[SCAN] Ga2AlP2As (space group I-4m2): ΔE_f = -0.52 eV/atom
[PET-OMat-S (machine-learned potential)] RuNiAg2 (space group Fm-3m): ΔE_f = 0.64 eV/atom
[PET-OMat-S (machine-learned potential)] InGaTe2 (space group Cm): ΔE_f = -0.29 eV/atom
[PBEsol] NaGaIn2F6 (space group R-3m): ΔE_f = -2.27 eV/atom
[LAK] ZnIn2SnO6 (space group R-3) (remark: doubtful: it includes the strain energy of another functional's geometry): ΔE_f = -1.86 eV/atom
[BEEF-vdW] LaPtC2 (space group Amm2) (remark: doubtful: it includes the strain energy of another functional's geometry): ΔE_f = -0.30 eV/atom
[RPA@r2SCAN] In2ZnGeN4 (space group Pm): ΔE_f = -0.06 eV/atom
[LDA] Sc2IrAg (space group P4/mmm) (remark: doubtful: it includes the strain energy of another functional's geometry): ΔE_f = -0.68 eV/atom
[revTPSS] MoPd (space group Pmma) (remark: doubtful: it includes the strain energy of another functional's geometry): ΔE_f = -0.03 eV/atom
[AM05] ZrTeH2 (space group R3m): ΔE_f = -0.62 eV/atom
[vdW-DF2] Sr2AsCl (space group R-3m): ΔE_f = -1.88 eV/atom
[PBEsol] Mg2SnHg3Se3Te3 (space group Cm): ΔE_f = -0.45 eV/atom
[PBEsol] KRbAl2Te4 (space group P2/m): ΔE_f = -0.71 eV/atom
[PBEsol] Pb3Hf2ZrO9 (space group P3m1): ΔE_f = -2.56 eV/atom
[PET-OMAD-S (machine-learned potential)] ScZrBi (space group I4/mmm): ΔE_f = -0.57 eV/atom
[PBEsol] SrAuZnGa2 (space group I-4m2): ΔE_f = -0.48 eV/atom
[PBEsol+D3] InAlB2As4 (space group Pmm2) (remark: doubtful: it includes the strain energy of another functional's geometry): ΔE_f = 0.09 eV/atom
[vdW-DF-cx] Cu2Al2SeS3 (space group C2) (remark: doubtful: it includes the strain energy of another functional's geometry): ΔE_f = -0.82 eV/atom
[LDA] YGaSe2 (space group R-3m): ΔE_f = -1.26 eV/atom
[vdW-DF3-opt1] MgZnGa6 (space group P4/mmm) (remark: doubtful: it includes the strain energy of another functional's geometry): ΔE_f = -0.02 eV/atom
[r²SCAN] Mg4SeTe3 (space group Cmmm): ΔE_f = -1.08 eV/atom
[optB86b-vdW] Pt3Mg (space group Pm-3m): ΔE_f = -0.59 eV/atom; vs lab value: formation enthalpy = -178 kJ/mol (powder, 298 K, solution calorimetry in tin)
[SOGGA11] Na2SrSiO4 (space group I-42m) (remark: doubtful: it relaxed to a cell whose proportions differ from the given one's by over 8%): ΔE_f = -2.09 eV/atom
[r2SCAN+rVV10] Ge3SnTe4 (space group R-3m) (remark: doubtful: it includes the strain energy of another functional's geometry): ΔE_f = -0.08 eV/atom